How well do first-principles methods describe TlCuThSe3 (Cmcm)?

Volume: calculated: MACE-MPA-0 (machine-learned potential) 28.47 Å³/atom; r2SCAN+rVV10 26.94 Å³/atom; GGA-PBE 28.4 Å³/atom; r²SCAN 27.81 Å³/atom; GGA-PBEsol 26.41 Å³/atom; HSE 28.06 Å³/atom | expt.: 26.79 Å³/atom (100 K, diffraction)